DFT results

formula  space group  theory  atomic volume [Å³ per atom]  observed
Re₂SCl₁₂  P2₁/m, No. 11  r2SCAN+rVV10  24.8  -
Sr3CdO4  Cmmm  r²SCAN  16.0  -
Cs₃F₅  Fdd2, No. 43  r²SCAN  22.9  -
Rb₂Pu₂O₇  Imma, No. 74  r2SCAN+U  17.2  -
ZrTiGa2  Pmmm  r²SCAN  17.1  -
Ti₆CSe₂  C2/m, No. 12  r²SCAN  14.8  -
YNiAg  Cmcm, No. 63  r²SCAN  19.0  -
K₅AtO₆  C2/m, No. 12  r²SCAN  17.9  -
AgCuNpCl₆  P3̄1c, No. 163  r2SCAN+U+rVV10  24.1  -
Sr2Rh12As7  P-6  r²SCAN  16.1  -
Ca₂MgRh₅B₂  P4/mbm, No. 127  r²SCAN  14.3  -
Am(CN₂)Cl  P2₁/m, No. 11  r²SCAN  15.1  -
Sc₃MgN  Cm, No. 8  r²SCAN  19.1  -
NaCu(IO3)3  P-1  r²SCAN  14.9  -
Bi₄Cu₄Se₉  Pnma, No. 62  r²SCAN  24.4  -
ScPdPtSn  F4̄3m, No. 216  r²SCAN  17.6  -
HfRuIn₅  P4/mmm, No. 123  r²SCAN  21.5  -
V₂Cr₃  I4/mmm, No. 139  r²SCAN  12.7  -
Sr₈ZnSn₂  C2/m, No. 12  r²SCAN  40.3  -
CuAl₂Se₄  P4̄2m, No. 111  r²SCAN  23.4  -
CsHgInI₄  P2₁/m, No. 11  r2SCAN+rVV10  45.3  -
TiIrAu  C2/m, No. 12  r²SCAN  15.8  -
Na₃Ag₃CuF₈  C2/m, No. 12  r2SCAN+U  14.0  -
Eu2Rh5B4  Fmmm  r²SCAN  13.9  volume 13.91 Å³/atom (diffraction)
AcCoF₆  C2/m, No. 12  r2SCAN+U  12.9  -
HoPtF7  P21/c  r²SCAN  13.8  -
In₃Sb₂  P3̄m1, No. 164  r2SCAN+rVV10  30.3  -
PbIn₂UBr₈  P1̄, No. 2  r2SCAN+U  38.9  -
Na₂TlSn₂Cl₇  Imm2, No. 44  r2SCAN+rVV10  29.3  -
TaAu₃  Pmmn, No. 59  r²SCAN  17.2  -
Ba₁₄Ir₃Au₆  P3m1, No. 156  r²SCAN  38.7  -
Ca₂LaAu₃  P4/mmm, No. 123  r²SCAN  24.7  -